Calculated properties

[GGA-PBE] brunogeierite (GeFe2O4), +1.6% uniaxial strain along [111]: V/N = 10.8 Å³/atom [expt.: unstrained GeFe2O4 (Fd-3m): volume 10.63 Å³/atom (diffraction)]
[GGA-PBE] monoclinic Sn2PbSi5 in Pm, No. 6, +3.6% biaxial strain in the (001) plane: maximum distance from Pb to its first-shell neighbors = 2.931 Å, ε_zz (z normal to the (001) plane) = -1.559 %
[DFT-LDA] antiperovskite Sc3InN: density of states within about 0.2 eV of the Fermi energy = 0.460 states/eV per atom
[MACE-MPA-0 (machine-learned potential)] NiAs-type CrSb, at 10 GPa: V/N = 18.7 Å³/atom [expt.: CrSb (P63/mmc) at ambient pressure: volume 19.88 Å³/atom (diffraction)]
[GGA-PBE] cubic ZrPtSi in F-43m, No. 216, -0.5% biaxial strain in the (001) plane: E_strain = 0.689 meV atom⁻¹, half-trace of the in-plane stress tensor (compression negative) = -1.039 GPa
[SevenNet-l3i5 (machine-learned potential)] wurtzite SiGe in P63mc: V/N = 21.9 Å³/atom
[GGA-PBE] rhombohedral perovskite LaGaO3: enthalpy of formation = -2.68 eV atom⁻¹
[SCAN] tetragonal LiFe2ZnAs2 in P4mm, No. 99, +2% uniaxial strain along [001]: density of states within about 0.2 eV of the Fermi energy = 0.520 states/eV per atom